crystal & space group & system & functional & result & measured \\
\hline
orthorhombic GeO₂ (germanium(IV) oxide) & Ibam & - & DD-PBE0+SOC & computed minimum direct band gap 7.303 eV & GeO2 (rutile, P42/mnm): band gap = 4.68 eV (10 K, optical absorption) \\
CdZnSSe & P3m1 & -0.8% biaxial strain in the (0001) plane & HSE06 & computed minimum direct band gap 2.180 eV; energy relative to the unstrained structure 1.074 meV per atom; mean biaxial stress (tension positive) -0.891 GPa & Cd0.5Zn0.5S0.5Se0.5 (wurtzite, P63mc): band gap = 2.45 eV (film, 300 K, optical transmission) \\
Na2MgZrTe4 & P2/m & - & HSE06 & computed minimum direct band gap 0.739 eV & - \\
rhombohedral SnBi₂Te₄ & R3̄m & - & HSE06 & computed minimum direct band gap 0.876 eV & - \\
monoclinic Rb₃BAs₂ & C2/c & at 3 gigapascals & r²SCAN & computed minimum direct band gap 2.061 eV & - \\
orthorhombic BeSiN2 & Pna21 & +0.8% biaxial strain in the (001) plane & HSE06 & computed minimum direct band gap 6.708 eV & - \\
beta-sodium azide & - & R3m before relaxation & HSE06 & computed minimum direct band gap 5.895 eV; total-energy difference E − E_R3̄m -0.18 meV per atom & - \\
monoclinic GeHf₃O₈ & P2/m & - & DD-PBE0 & computed minimum direct band gap 4.672 eV & - \\